At the r2SCAN meta-GGA level, orthorhombic MoGaGe in Fdd2, No. 43 shows a magnetic moment of 0.00 Bohr magnetons per atom.
At the r2SCAN meta-GGA level, tetragonal BaN2 in I4/mmm, No. 139 shows a mean atomic volume of 18.7 Å3/atom. Experimentally, BaN2 (C2/c) has a volume of 18.37 Å³/atom (295 K, diffraction).
According to HSEsol, monoclinic Sr3Ga2As4 in C2/c, No. 15 has a mean atomic volume of 26.3 Å3/atom.
According to DFT (PBE), L10 CrPt in P4/mmm, No. 123 has a D_calc of 14.43 g/cm3, an energy above the lowest-energy combination of other phases of -131 meV per atom, a cohesive energy of the solid of 5.16 eV/atom and a density of states at the Fermi energy of 0.55 per eV per atom.
According to r2SCAN meta-GGA, tetragonal ordered Cs0.4Rb0.4K0.2F in P4_2/m, No. 84 has a mean atomic volume of 23.6 Å3/atom.
According to r2SCAN+rVV10, triclinic ordered CoI0.75Br2.25 in P1, No. 1 has a D_calc of 4.69 g/cm3, an energy above the lowest-energy combination of other phases of 24 meV per atom and a cohesive energy of the solid of 2.79 eV/atom.
At the PBE+U level, FeAuF4 in C2/m shows a D_calc of 5.00 g/cm3.
According to r2SCAN+rVV10, tetragonal Cu2MoSe4 in P-42m, No. 111 has a magnetic moment of 0.00 Bohr magnetons per atom.